Simulation summary

formula, space group, case, theory, remark, result, experimental value
ordered Sn0.25Si0.75, P-6m2, "substitutional antimony impurity at the silicon site (Sb_{Si}) (next to 4 Si), substituted fraction x = 1/24", DFT-r2SCAN, -, density of states within about 0.4 eV of the Fermi energy 0.124 states/eV per atom, -
(100)-oriented ordered In0.5Ga0.5S surface, Pmn21, film 3.8 angstroms in thickness, DFT-PBEsol, -, EA 4.47 eV, -
Sr2MgReO6, Fm-3m, "substitutional sulfur impurity at the oxygen site (S_{O}), substituted fraction x = 1/24", DFT-r2SCAN, -, density of states within about 0.4 eV of the Fermi energy 0.240 states/eV per atom; DOS spin polarization near E_F 88.63 %; total magnetic moment per cell 4 μ_B; maximum site-projected spin moment 0.544 μ_B, -
magnesium titanate, -, freestanding sheet, DFT (LDA), -, calculated largest spacing between adjacent energy levels near the Fermi level 3.399 eV; calculated energy gap between occupied and unoccupied states 3.399 eV, -
AuInSn, C2/m, "(001) surface, 17.4 Å film", DFT-PBE, -, surface energy γ 0.29 J m⁻², -
B2 ScAg, -, -, DFT-PBEsol, -, a-axis length 3.381 angstrom; theoretical density 6.566 g/cm3; average nearest-neighbor distance ⟨d_NN⟩ 2.928 angstrom; minimum interatomic distance 2.928 angstrom, a = 3.412 Å (experimental lattice constant quoted from earlier work)
epsilon-InSe, P-6m2, "sheet, 1 layer", DFT (LDA), doubtful: it includes the strain energy of another functional's geometry, E_f -0.43 eV per atom, -
defect chalcopyrite mercury thiogallate, -, "substitutional aluminum impurity at the mercury site (Al_{Hg}), substituted fraction x = 1/5", DFT-PBE, -, substitution energy E_sub -0.93 eV, -
(100)-oriented TaW surface, Cmmm, film 6.5 angstroms in thickness, DFT-PBE, -, work function φ 4.02 eV, -
tungsten mononitride, P63mc, -, DFT-PBEsol, -, a-axis length 2.887 angstrom; length of lattice vector c 6.399 angstrom; theoretical density 14.22 g/cm3; average nearest-neighbor distance ⟨d_NN⟩ 1.986 angstrom; minimum interatomic distance 1.986 angstrom, WN (phase not stated): density = 15940 kg/m³
BaFI, -, freestanding sheet, PBE+D3(BJ), -, EA 2.48 eV, -
(010)-oriented La3LuO6 surface, Cm, film 3.8 angstroms in thickness, DFT-PBE, -, EA 1.35 eV, -
HfSn, P213, -, DFT-PBE, doubtful: it includes the strain energy of another functional's geometry, E_f -0.24 eV per atom, -
SnSi2Ge3, Cmc21, -, DFT-r2SCAN, -, polycrystalline longitudinal sound velocity 5.582 km/s; polycrystalline shear wave velocity 3.388 km/s; Debye characteristic temperature from elastic data 389.5 K, -
Sb2Se2Te, R3m, "sheet, 1 layer", PBE+D3(BJ), -, cleavage energy E_cl 0.46 J m⁻², -
(110)-oriented niobium phosphide surface, I41md, film 5.9 angstroms in thickness, DFT-PBEsol, -, work function φ 3.89 eV, -